Simulation summary

Formula; Symmetry; System; Functional; Remark; Calculated smallest valence-to-conduction band gap at the same k-point [eV]; lab value
Zn₅MgS₆; Cm; -; RPBE+D3; -; 2.364; -
NaMg4LaAs4; P2/m; -; r2SCAN; -; 1.221; -
NbBa₂ScO₆; P4/mmm; -; B3LYP+D3(BJ)-ATM; -; 2.292; -
ordered Ge₁.₅SnSi₀.₅N₄; Pm; +3% uniaxial strain along [100]; r2SCAN; -; 1.748; -
ZrSnSSe3; P3m1; -1% biaxial strain in the (0001) plane; LDA; -; 0.771; -
ilmenite-type manganese metastannate; -; -; MS2; -; 0.538; -
h-boron nitride; -; +1% uniaxial strain along [0001]; HSE06; -; 4.893; BN (hexagonal layered, P63/mmc): smallest direct gap = 6.36 eV (film, 300 K, photocurrent excitation spectroscopy)
SnSiO4; P-3m1; -; PBE+D3(BJ); -; 1.677; -
lead dibromide; R3̄m; -; GW (G0W0@PBEsol); -; 3.642; PbBr2 (Pnma): band gap = 4.1 eV (8 K, two-photon excitation spectroscopy)
HgMg3S2Se2; Pmm2; -; HSE06@PBE; -; 2.282; -
WMoO6; P4/mmm; -; HSE06@PBE; -; 1.793; -
chalcopyrite AGS; I4̄2d; at 2 GPa; HSE06; -; 2.270; AgGaS2 (chalcopyrite, I-42d) at ambient pressure: band gap = 2.68 eV
AuInP₂O₆; C2; on the lattice of InAgP2O6; PBE0@PBE; -; 2.708; -
rocksalt scandium mononitride; -; +1% uniaxial strain along [001]; HSE06; doubtful: the step to a band edge, which was taken from another method's bands, may not hold here; 2.016; unstrained ScN (rock-salt, Fm-3m): smallest direct gap = 2.1 eV
β-GaSe; P63/mmc; -1% biaxial strain in the (0001) plane; HSE06@PBE; -; 1.847; unstrained GaSe (P63/mmc): smallest direct gap = 1.97 eV (powder, diffuse reflectance)
NbBiAlLiO₆; Pm; -; HSE06@PBE; -; 4.787; -
Ga3AlN4; P-43m; +1.6% biaxial strain in the (001) plane, other dimensions held; HSE06@PBE; -; 3.332; Ga3AlN4 (alloy, P63mc): band gap = 3.95 eV (film, 106 nm, 300 K, spectroscopic ellipsometry)
ZnK₆Se₄; P6₃mc; +0.75% biaxial strain in the (0001) plane; PBE; -; 1.648; -
Ba₂OI₂; Cmmm; -; HSE06@PBE; -; 3.595; -
ordered Sc₀.₅In₀.₅N; P3m1; +3.6% biaxial strain in the (0001) plane; PBEsol; -; 0.994; -
FePI; Pmn2₁; +2% uniaxial strain along [010]; r2SCAN; -; 0.784; -
ordered Ca₀.₅Sr₀.₅HfO₃; P4/mmm; at 12 GPa; GW (G0W0@PBE); -; 5.806; -
vacancy-ordered double perovskite potassium bromoplatinate; -; -; HSE06@PBE; -; 1.870; -
ZrSSe; P3m1; -; HSE06; -; 1.956; -